Crystal	Space group	Case	Method	Atomic volume [A^3/atom]	experiment
InAsSnS	R3m, no. 160	-	PET-OMat-S (machine-learned potential)	28.7	-
Ga2Al2In3P7 (gallium aluminum indium phosphide)	Imm2, no. 44	-	hybrid DFT (HSE06)	22.5	-
LiLuC2O6	R-3, no. 148	+2.4% [0001] uniaxial strain	MACE-MPA-0 (machine-learned potential)	10.9	-
HBr phase III	-	at 0.5 GPa	rVV10	20.4	HBr (Cmc21) at ambient pressure: volume 23.36 Å³/atom (diffraction)